CrSbS3, sheet, +2.4% biaxial strain in its plane by DFT-PBEsol → net moment 0.60 μB per atom
TiW2NbO8 in Pmmm by DFT (r2SCAN) → volume 11.2 Å³ per atom
CeSn3 in No. 221 by DFT-PBEsol → density 8.281 g/cm³, mean distance to the nearest neighbour 3.277 Å, lattice constant a 4.634 Å, mean distance from the Ce site to its 12 nearest neighbours 3.277 Å [observed: a = 4.721 Å]
TaReS2Se2 in No. 187 by DFT-PBE → density of states within about 0.2 eV of the Fermi level 0.766 states/eV per atom
MoReS3Se, nanosheet, ε_xx = +1.5%, other strain components zero, x ∥ shortest lattice vector by DFT-PBEsol → density of states within about 0.2 eV of the Fermi level 0.517 states/eV per atom, energy relative to the unstrained cell 2.074 meV/atom, uniaxial stress, positive in tension 1.492 N/m
ScInN2 in Pna21 by DFT-PBE (remark: doubtful) → hole mass (harmonic mean over directions) 2.838 m_e
PbSi3C2Ge2 in No. 35, under uniaxial strain of -3% in the [001] direction by DFT-PBE → volume 17.1 Å³ per atom
In2TeP in No. 166 by SevenNet-0 (machine-learned potential) → volume 26.0 Å³ per atom
A15 Ta3Sb by DFT (r2SCAN) → density of states within about 0.2 eV of the Fermi level 0.328 states/eV per atom
SiO2 in No. 46 by non-SCC DFTB (tight binding) → volume 16.8 Å³ per atom [observed: SiO2 (P3221): volume 12.58 Å³/atom (298 K, diffraction)]
NaLaZr2O6 in No. 25, at 6 GPa by DFT-PBE → longest distance from La to its first shell of neighbours 2.725 Å, change in volume -4.250 %
monoclinic CoSb2 in P21/c, -1.2% uniaxial strain along [100] by DFT-PBEsol → density of states within about 0.4 eV of the Fermi level 0.273 states/eV per atom, energy relative to the unstrained cell 1.464 meV/atom, uniaxial stress, positive in tension -2.033 GPa
PbSnO2, nanosheet, in-plane uniaxial ε = +0.5%, ⊥ shortest lattice translation by MS2 → ionization potential 4.81 eV
TaNbW2Mo2 in No. 38 by DFT-PBEsol → volume 16.1 Å³ per atom
CoPt2NiAl4 in No. 38, +3% equibiaxial strain in (001) by DFT (r2SCAN) → volume 13.5 Å³ per atom
Al2AsP in No. 115 by PBE0@PBE → calculated smallest direct gap 2.749 eV
LiPt7 in No. 225 by PET-OMAD-S (machine-learned potential) → longitudinal speed of sound in a polycrystal 4.181 km/s, transverse speed of sound in a polycrystal 2.085 km/s, elastic Debye temperature 285.3 K
WAsI in P-6m2 by SCAN → density of states at the Fermi level 0.830 states/eV per atom
TaNi3 in Pmmn, -1.2% uniaxial strain along [001] by DFT-PBEsol → volume 11.8 Å³ per atom [observed: unstrained TaNi3 (Pmmn): volume 12.34 Å³/atom (diffraction)]
LiAg2Al in No. 123, P4/mmm chemical order, 67% hetero-pairs by DFT (r2SCAN) (remark: doubtful) → density of states within about 0.4 eV of the Fermi level 0.226 states/eV per atom, energy relative to the Fm-3m order 14.71 meV/atom
SiC3 in No. 115, +4.5% equibiaxial strain in (001) by DFT-PBEsol (remark: without LO-TO splitting) → top optical phonon 1002 cm⁻¹
InGa3Al2P6 in No. 115 by rSCAN → calculated smallest direct gap 1.746 eV
TiTa in No. 65, +1% equibiaxial strain in (001) by EAM (force field) → energy relative to the unstrained cell 2.810 meV/atom, mean in-plane stress, positive in tension 2.471 GPa
InCuO in No. 15, at 4 GPa by PBE+U → calculated band gap 0.00 eV
Hf3VN4 in No. 221, with the lattice vectors of Hf3TiN4 by DFT-PBEsol → shear modulus (Hill average) 174.0 GPa, Young's modulus (Hill average) 430.1 GPa, elastic constant C11 621.0 GPa, elastic constant C12 96.19 GPa, elastic constant C44 131.4 GPa, Poisson's ratio (Hill average) 0.236
HfWSi2 in No. 123 by DFT-PBE → density of states within about 0.2 eV of the Fermi level 0.617 states/eV per atom, mean Fermi velocity 3.869 10⁵ m/s
MgAgAl2 in P-6m2, at 6 GPa by DFT (LDA) → calculated band gap 0.00 eV
Zr2Ta3C2N3 in I4mm by DFT-PBE → volume 11.5 Å³ per atom
MgO in No. 216, with the lattice vectors of ZnO by PBEsol+U → Poisson's ratio (Hill average) 0.332, longitudinal speed of sound in a polycrystal 8.038 km/s, transverse speed of sound in a polycrystal 4.032 km/s, elastic Debye temperature 589.0 K [observed: MgO (phase not stated): Poisson's ratio 0.18 (zero pressure); unstrained MgO (Fm-3m): transverse speed of sound 6.041 km/s, Debye temperature 940 K (from elastic constants, low-temperature limit); unstrained MgO (rock salt, Fm-3m): longitudinal speed of sound 9.696 km/s (293 K, Hill average of single-crystal constants, resonance)]
YNbO4 in No. 14 by DFT-PBE → hole mass (harmonic mean over directions) 4.201 m_e
ZnO in No. 216 by PET-OMat-S (machine-learned potential) (remark: without LO-TO splitting) → top optical phonon 362 cm⁻¹ [observed: ZnO (P63mc): highest zone-centre phonon 551.7 cm⁻¹ (single crystal, 10 K, inelastic neutron scattering)]
SrMn2As2 in No. 164 by DFT-PBEsol (remark: not the ground state) → density of states within about 0.2 eV of the Fermi level 0.772 states/eV per atom, spin polarisation near the Fermi level -11.49 %, largest spin moment on one atom 2.365 μB [observed: SrMn2As2 (trigonal CaAl2Si2-type, P-3m1): ordered moment 3.6 μB (for Mn, neutron diffraction)]